Simulation summary

Compound; Space group; System; experiment; Functional; Remark; Result
ZrTe; P-6m2; -; volume = 23.68 Å³/atom (diffraction); DFT (LDA); -; mean atomic volume 23.1 Å³ per atom
rhombohedral Ca₂IrPt₃; R3̄m; -; -; DFT-PBEsol; -; "elastic constant C33 292.9 GPa; elastic constant C44 72.10 GPa; Poisson's ratio (Hill) 0.292; vL (polycrystal) 4.493 km/s; shear sound speed (polycrystalline) 2.435 km/s; θD from the mean sound velocity 308.4 K"
trigonal Sc₆O; P3̄1m; uniaxial [0001] strain of -3%; -; DFT-PBEsol; -; "DOS within ~0.2 eV of EF 1.390 states/eV per atom; strain energy per atom 6.645 meV atom⁻¹; uniaxial stress σ (positive in tension) -3.642 GPa"
orthorhombic CsRbLi₄AsP; Pmm2; -; -; PBEsol+D3(BJ); -; mean atomic volume 23.0 Å³ per atom
delta-AuSn; -; -; resistivity = 11.1 μΩ cm (298 K), resistivity = 10 μΩ cm (nickel arsenide structure, 298 K, approximate); DFT-PBEsol; -; "ab-plane electron-phonon resistivity at 300 K 9.821 μΩ cm; phonon resistivity ρph parallel to c at T = 300 K 13.70 μΩ cm; λep 0.486; electronic mean free path ℓ at 300 K 10.55 nm"
orthorhombic aluminium niobate; Cmmm; uniaxial ε_[100] = +3%, ε⊥ = 0; -; DFT-PBEsol; -; "strain energy per atom 15.61 meV atom⁻¹; uniaxial stress σ (positive in tension) 16.19 GPa"
trigonal Cd₂Be₂STe₃; P3m1; -; -; revM11; -; calculated bandgap 5.58 eV
tetragonal Mg₅CdZn₂O₈; P4/mmm; under 5 GPa; -; DFT (r2SCAN); -; calculated bandgap 1.65 eV
cubic TaCo₂Al; Fm3̄m; (001) biaxial strain, ε = -2.25%; -; hybrid DFT (HSE06); -; lowest zone-center optical phonon frequency (negative if imaginary) 200.6 cm^-1
orthorhombic Mg₄NiRh; Cmmm; -; -; HISS; without LO-TO splitting; maximum zone-center phonon frequency (no LO-TO splitting) 318 cm^-1
orthorhombic Al₃PAsSb; C222; uniaxial [010] strain of -1%; -; GW (G₀W₀@r2SCAN); -; calculated bandgap 1.64 eV
cubic AgS₂; Pa3̄; -; -; DFT-PBEsol; -; mean atomic volume 18.9 Å³ per atom
tetragonal NiPt₂Pd; P4/mmm; -; -; r2SCAN+rVV10; -; "DOS within ~0.2 eV of EF 0.760 states/eV per atom; Fermi-surface average of vF 4.978 10⁵ m/s; spin polarization near EF -35.96 %; highest spin magnetic moment among all atomic sites 1.082 Bohr magnetons"
monoclinic ZrGe₂O₆; Cm; -; -; DFT-PBEsol; doubtful; conduction-band effective mass 0.84 m_e
tetragonal LaAuSb₂; P4/nmm; -; -; mBEEF; -; DOS within ~0.2 eV of EF 0.264 states/eV per atom
trigonal NbTaS₃Te; P3m1; -; -; r2SCAN+D3(BJ); -; ΔEf -1.04 eV atom⁻¹